Simulation summary

[r2SCAN+rVV10] rock-salt TiC: volume = 10 Å³ per atom; vs measured: volume = 10.13 Å³/atom (diffraction)